Computed values

Formula	Symmetry	System	Functional	Remark	Result	experiment
InGaAlAs3	P3m1	+5.4% shear strain between [0001] and [11-20]	DFT-PBE	doubtful: the gap is so narrow that the bands may be crossed or inverted	calculated band gap 0.14 eV	-
Ag	-	-	DFT (LDA)	-	volume 16.0 Å³/atom	volume 17.05 Å³/atom (293 K, diffraction)
GeSe	-	two-dimensional structure	optB86b-vdW	without LO-TO splitting	top optical phonon 229 cm-1	-
CoAg	P-6m2	-	MACE-MPA-0 (machine-learned potential)	-	elastic constant C44 34.65 GPa	-
Ga2NSb	No. 156	-	DFT (r2SCAN)	-	density 6.039 g/cm³; mean distance to the nearest neighbour 2.269 Å; lattice constant a 3.153 Å; lattice constant c 17.59 Å; mean distance from the Sb site to its 4 nearest neighbours 3.059 Å	-
AuSmSi	No. 129	-	MACE-MPA-0 (machine-learned potential)	-	lowest optical phonon at the zone centre (negative if imaginary) 60.35 cm⁻¹	-
Sr2Br3I	P-6m2	+2.25% biaxial strain in the (10-10) plane	GLLB-SC	-	mean electron mass 0.44 m_e	-
AlGaP2	No. 46	-	GFN1-xTB (tight binding)	-	volume 21.9 Å³/atom	-
In5Sb4As	Imm2	-	DFT-PBE	-	bulk modulus 38 GPa	-
rock-salt CeP	-	-	DFT-PBE	-	net moment 0.22 μB/atom	-
LiRbSe	No. 216	-	SevenNet-l3i5 (machine-learned potential)	-	energy of formation -0.87 eV/atom	-
MoW2S6	No. 156	ε_biax = -1.5% in the (0001) plane	r2SCAN+D3(BJ)	without LO-TO splitting	top optical phonon 482 cm-1	-